GaF3 (R-3c) | HSE | volume 12 Å³ per atom [measured: volume 11.77 Å³/atom (293 K, diffraction)]
ZnCr2O4 (Fd-3m) | PBE+U | electronic permittivity 5.14
chalcopyrite CuGaS₂, using the r²SCAN-relaxed structure | RPA | bulk modulus 81 GPa [measured: bulk modulus 96 GPa (gallite, isothermal, static compression)]
low-temperature GeS₂ (Fdd2, #43) | r2SCAN+D4 | volume 26 Å³ per atom [measured: volume 24.82 Å³/atom (diffraction)]